{"formula": "monoclinic FeZn3Si2O8", "sg": "P2_1/c", "xc": "PBE+U", "heat of formation [eV atom⁻¹]": -2.34}
{"formula": "trigonal RhRu2Ag", "sg": "P3m1", "xc": "PW91", "heat of formation [eV atom⁻¹]": 0.15}
{"formula": "PtO2 (platinum dioxide)", "case": "isolated sheet", "xc": "PW91", "electron affinity χ [eV]": 5.37}
{"formula": "tetragonal NbWC", "sg": "P4/nmm", "xc": "LAK", "DOS near EF (about ±0.2 eV) [states/eV per atom]": 0.449}
{"formula": "tetragonal Ni2RuCuAl2", "sg": "P-4m2", "xc": "DFT-PBEsol", "DOS near EF (about ±0.2 eV) [states/eV per atom]": 0.841}
{"formula": "AgO", "sg": "I41/a", "xc": "LAK", "calculated smallest valence-to-conduction band gap at the same k-point [eV]": 0.493}
{"formula": "trigonal Sr2GeTiO6", "sg": "P-3m1", "xc": "DFT-PBEsol", "mass per unit volume [g/cm³]": 5.046, "average nearest-neighbor distance [Å]": 2.075, "unit cell dimension a [Å]": 5.510, "lattice parameter c [Å]": 4.903, "mean bond length between the Ti site and its 6 nearest neighbours [Å]": 1.969}
{"formula": "Ba2HfZrO6", "sg": "P4/mmm", "xc": "HSE06@PBE", "calculated smallest valence-to-conduction band gap at the same k-point [eV]": 5.390}
{"formula": "rock-salt lead sulfide", "case": "+3.6% uniaxial strain along [111]", "xc": "DFT-PBE", "strain energy per atom [meV per atom]": 5.891, "longitudinal stress in uniaxial tension (+) or compression (−) [GPa]": 2.024}
{"formula": "orthorhombic LiPbAlBi2", "sg": "Pmmm", "case": "+1.2% biaxial strain in the (001) plane", "xc": "DFT (LDA)", "maximum first-shell Pb–neighbour separation r_max [Å]": 3.473, "out-of-plane strain ε⊥ for the (001) orientation [%]": -1.052}
{"formula": "trigonal SnPb3", "sg": "P3m1", "xc": "DFT (LDA)", "volume [Å³/atom]": 37.7}
{"formula": "NaCl-type scandium bismuthide", "xc": "DFT-PBE", "volume [Å³/atom]": 27.4}
{"formula": "triclinic MgLa2CrO6", "sg": "P-1", "xc": "PBE+U", "volume [Å³/atom]": 12.1}
{"formula": "cubic BN (boron nitride)", "sg": "F-43m", "xc": "AM05", "total energy per atom referenced to the wurtzite (B4) structure [meV per atom]": -16.48}
{"formula": "orthorhombic MnFe2Pt4Ni5", "sg": "Pmmm", "case": "-1% uniaxial strain along [100]", "xc": "DFT-PBEsol", "DOS near EF (about ±0.4 eV) [states/eV per atom]": 0.878, "electron spin polarization in an energy window around EF [%]": -30.98, "maximum local spin moment [μ_B]": 3.396, "strain energy per atom [meV per atom]": 0.732, "longitudinal stress in uniaxial tension (+) or compression (−) [GPa]": -1.851}
{"formula": "monoclinic ordered GeS0.5Se0.5", "sg": "P2_1/c", "xc": "r²SCAN+rVV10", "volume [Å³/atom]": 22.5}
{"formula": "tetragonal Zn3S2Se", "sg": "I-4m2", "case": "-1.5% biaxial strain in the (001) plane", "xc": "GLLB-SC", "calculated smallest valence-to-conduction band gap at the same k-point [eV]": 3.040}
{"formula": "orthorhombic ordered Sn0.5Ge0.5O2", "sg": "Cmmm", "case": "+2.25% shear strain between [100] and [001]", "xc": "rigid-ion Morse (force field)", "lowest ω_opt(Γ) (< 0 if imaginary) [cm⁻¹]": 165.9}
{"formula": "trigonal Ti2NbMoN4", "sg": "P3m1", "case": "-0.5% uniaxial strain along [1-100]", "xc": "DFT-PBE", "unit cell dimension a [Å]": 2.889, "lattice parameter c [Å]": 11.19, "mass per unit volume [g/cm³]": 6.970, "average nearest-neighbor distance [Å]": 2.149, "min. Mo–1NN distance [Å]": 2.145, "maximum first-shell Mo–neighbour separation r_max [Å]": 2.161}
{"formula": "orthorhombic InTe (indium monotelluride)", "sg": "Pnnm", "xc": "DFT (LDA)", "remark": "doubtful", "VRH shear modulus G [GPa]": 16.21, "modulus of elasticity (Hill average) [GPa]": 41.68, "ν_VRH": 0.285, "longitudinal wave velocity of the polycrystalline aggregate [km s⁻¹]": 2.812, "polycrystalline transverse sound velocity [km s⁻¹]": 1.541, "Debye temperature from elastic constants [K]": 165.6, "experiment": "InTe (I4/mcm): Debye temperature = 169 K (single crystal, calorimetric, T^3 term of the specific heat)"}
{"formula": "trigonal VHfSSe3", "sg": "P3m1", "case": "-1% uniaxial strain along [11-20]", "xc": "PBE+D3(BJ)", "volume [Å³/atom]": 20.9}
{"formula": "CaF2-type nickel disilicide", "case": "+3.6% shear strain between [001] and [110]", "xc": "DFT (LDA)", "DOS near EF (about ±0.2 eV) [states/eV per atom]": 0.299, "avg. Fermi velocity vF [10⁵ m/s]": 6.483}
{"formula": "Ge3SiO8", "sg": "C2", "case": "+1.6% biaxial strain in the (010) plane", "xc": "DFT-PBE", "volume [Å³/atom]": 15.9}
{"formula": "SrTaO3", "sg": "Pm-3m", "case": "on the lattice of BaTaO3", "xc": "DFT-PBEsol", "average nearest-neighbor distance [Å]": 2.211, "mean bond length between the Sr site and its 12 nearest neighbours [Å]": 2.887}
{"formula": "omega-phase zirconium", "xc": "DFT-PBEsol", "volume [Å³/atom]": 22.1, "experiment": "Zr (Im-3m): volume = 23.72 Å³/atom (diffraction)"}
{"formula": "W2MoTe2SSe3", "case": "isolated sheet, +1.5% biaxial strain in its plane", "xc": "SCAN", "calculated band-gap energy [eV]": 1.29}
{"formula": "orthorhombic BaCaTi2O6", "sg": "Amm2", "xc": "PBEsol+U", "volume [Å³/atom]": 12.2}
{"formula": "L12 Pt3Zn", "sg": "Pm-3m", "case": "on the lattice of Pt3Ag", "xc": "DFT-PBEsol", "remark": "without LO-TO splitting", "maximum zone-center phonon frequency (no LO-TO splitting) [cm⁻¹]": 175}
{"formula": "tetragonal ZrSe2 (zirconium diselenide)", "sg": "P4_2/nmc", "xc": "MACE-MPA-0 (machine-learned potential)", "energy per atom referenced to the P21/c structure [meV per atom]": 152.1}
{"formula": "cubic Na2AuScF6", "sg": "Fm-3m", "xc": "PET-MAD-S 1.6 (machine-learned potential)", "volume [Å³/atom]": 17.0}
{"formula": "tetragonal CuPt", "sg": "P4/mmm", "case": "+0.75% shear strain between [100] and [001]", "xc": "EAM (force field)", "strain energy per atom [meV per atom]": 0.200, "shear component of the stress tensor [GPa]": 0.642}
{"formula": "tetragonal BiScO3 (bismuth scandate)", "sg": "P4mm", "case": "at 5 GPa", "xc": "SevenNet-0 (machine-learned potential)", "relative enthalpy ΔH vs. the R3c polymorph [meV per atom]": 97.44}